DFT results

W-Pt compound W<sub>2</sub>Pt (No. 129) / LDA / bulk modulus: 333 GPa
lanthanum molybdenum oxide (La<sub>2</sub>Mo<sub>3</sub>O<sub>12</sub>) (No. 113) / r2SCAN / cell volume per atom: 19.0 Å3/atom [expt.: La2Mo3O12 (C2/c): volume = 15.21 Å³/atom (diffraction)]